| Formula | Space group | System | Functional | Remark | Result | experiment |
|---|---|---|---|---|---|---|
| HgZn$_{3}$SeTe$_{3}$ | P3m1 | - | MS0 | - | ΔH$_{f}$ -0.41 eV per atom | - |
| 2H-cuprous aluminate | P6$_{3}$/mmc | +1.6% biaxial strain in the (10-10) plane, other dimensions held | DFT-r2SCAN | - | frequency of the lowest Γ-point optical mode (negative values denote imaginary frequencies) 84.10 cm-1 | - |
| PtAl$_{4}$Si | R$\bar{3}$m | - | HSE03 | doubtful: the k-mesh, or the interpolation on it, may be too coarse | N(E) within ~0.2 eV of E$_{F}$ 0.246 states/eV per atom | - |
| Mg2Mn2Ti | I4/mmm | - | MACE-MPA-0 (machine-learned potential) | - | ΔH$_{f}$ -0.01 eV per atom | - |
| AlGaNAs | Pmc2$_{1}$ | - | PET-OMat-S (machine-learned potential) | - | arithmetic mean of the Voigt and Reuss shear moduli 59.65 GPa; aggregate Young's modulus Y (VRH) 149.7 GPa; highest phonon frequency at q = 0 for the cell used in the calculation 514.1 cm-1; ν$_{H}$ 0.254; empirically predicted hardness H$_{V}$ 9.008 GPa; longitudinal sound velocity v$_{l}$ (polycrystalline) 6.214 km/s | - |
| trigonal Cd3SSeTe | P3m1 | - | DFT-HSE06 | - | calculated band gap 0.90 eV | - |
| MgLa$_{2}$Y | P4mm | - | LDA (VWN) | - | N(E) within ~0.2 eV of E$_{F}$ 1.260 states/eV per atom; average Fermi velocity 2.844 10⁵ m/s | - |
| Cs$_{2}$SnBrCl$_{3}$I$_{2}$ | Fmm2 | - | DFT-r2SCAN | - | atomic volume 37.8 Å³ per atom | - |
| Cu$_{3}$Co$_{4}$Ge$_{2}$ | P$\bar{3}$m1 | - | MS0 | - | N(E) within ~0.2 eV of E$_{F}$ 0.629 states/eV per atom; spin polarization P close to the Fermi level -33.62 %; max. atomic spin moment m$_{s}$ 1.536 μB | - |
| Mn$_{3}$Pb | Fm$\bar{3}$m | on the lattice of Mn3Ge | DFT-PBEsol | doubtful; without LO-TO splitting | highest-frequency Γ mode without LO–TO splitting 328 cm-1 | - |
| NbWSbP | Imm2 | - | TM | - | N(E) within ~0.2 eV of E$_{F}$ 0.423 states/eV per atom; average Fermi velocity 4.698 10⁵ m/s | - |
| Lu$_{2}$In$_{2}$Se$_{5}$S | Cm | - | rVV10 | without LO-TO splitting | highest-frequency Γ mode without LO–TO splitting 268 cm-1 | - |
| MgMoRu2 | P4/mmm | - | DFT-PBEsol | - | atomic volume 14.6 Å³ per atom | - |
| ScAl$_{3}$N$_{4}$ | P3m1 | - | DFT-PBEsol | - | frequency of the lowest Γ-point optical mode (negative values denote imaginary frequencies) 119.6 cm-1; orientation-averaged phonon thermal conductivity at 300 K 89.64 W/m-K; lattice thermal conductivity κ$_{⊥}$ (normal to c) at 300 K 113.6 W/m-K; κ$_{L}$ along the c axis at 300 K 41.65 W/m-K; isotopically pure lattice thermal conductivity κ$_{pure}$ at 300 K, averaged over x, y and z 89.71 W/m-K | - |
| Li2CaMgBr5Cl | P1 | - | r2SCAN+D3(BJ) | - | conduction-band effective mass 0.36 mₑ | - |
| B$_{4}$PAsSb$_{2}$ | Pmm2 | - | r2SCAN+D4 | - | hole conductivity effective mass (directional harmonic mean) 0.225 mₑ | - |
| KGaSi | P$\bar{6}$m2 | - | DFT-r2SCAN | doubtful | hole conductivity effective mass (directional harmonic mean) 0.172 mₑ | - |
| wurtzite indium arsenide | - | +2% uniaxial strain along [11-20], other dimensions held | GFN1-xTB (tight binding) | - | frequency of the lowest Γ-point optical mode (negative values denote imaginary frequencies) 20.25 cm-1 | - |
| Zn4SSe2Te | R3m | - | PET-OMAD-S (machine-learned potential) | without LO-TO splitting | highest-frequency Γ mode without LO–TO splitting 223 cm-1 | - |
| Ag$_{2}$Cu$_{3}$ | C2/m | - | DFT-HSE06 | without LO-TO splitting | highest-frequency Γ mode without LO–TO splitting 183 cm-1 | - |
| Zr$_{3}$P$_{2}$O$_{3}$ | Cmcm | - | DFT-r2SCAN | - | density ρ 4.486 g/cm³; avg. NN distance r$_{NN}$ 2.195 Å; lattice parameter a 5.109 Å; b-axis length 10.49 Å; length of lattice vector c 10.59 Å; mean bond length between the P site and its 4 nearest neighbours 2.589 Å | - |
| V$_{6}$PtZn | Pm$\bar{3}$ | - | DFT-HSE06 | - | N(E) within ~0.2 eV of E$_{F}$ 0.777 states/eV per atom | - |
| A15 V$_{3}$Ge | Pm$\bar{3}$n | -2.4% uniaxial strain along [110] | DFT-HSE06 | - | N(E) within ~0.2 eV of E$_{F}$ 0.764 states/eV per atom; energy difference ΔE with respect to the unstrained lattice -0.328 meV per atom; applied uniaxial stress (σ > 0 for tension) -2.541 GPa | - |
| MoPt$_{2}$Cu | P4/mmm | - | MS-B86bl | - | ΔH$_{f}$ -0.33 eV per atom | - |
| LaMnBiO$_{6}$ | P312 | - | DFT-PBEsol | not the ground state; doubtful | hole conductivity effective mass (directional harmonic mean) 2.960 mₑ | - |
| K$_{2}$RbTlI$_{4}$ | P2/m | - | sX-LDA | - | calculated direct band gap 3.828 eV | - |
| NiPt$_{2}$ | I4/mmm | - | EAM (force field) | without LO-TO splitting | highest-frequency Γ mode without LO–TO splitting 230 cm-1 | - |
| CoSi | Pnma | - | DFT-r2SCAN | without LO-TO splitting | highest-frequency Γ mode without LO–TO splitting 467 cm-1 | CoSi (B20 cubic, P213): highest zone-centre phonon = 423.4 cm⁻¹ (single crystal, 40 K, inelastic neutron scattering) |
| YLu3B4 | Cm | - | PET-OMAD-S (machine-learned potential) | - | aggregate shear-wave velocity V$_{S}$ 2.263 km/s; θ$_{D}$ from the mean sound velocity 297.7 K | - |
| Pt$_{8}$PdAu$_{3}$ | C2/m | - | DFT-r2SCAN | - | longitudinal sound velocity v$_{l}$ (polycrystalline) 3.814 km/s; aggregate shear-wave velocity V$_{S}$ 1.519 km/s; θ$_{D}$ from the mean sound velocity 204.2 K | - |
| KNaCu2Se2 | P-3m1 | - | DFT-PBEsol | - | ΔH$_{f}$ -0.63 eV per atom | - |
| HfScSi | Ima2 | - | DFT-HSE06 | - | N(E) within ~0.2 eV of E$_{F}$ 0.761 states/eV per atom | - |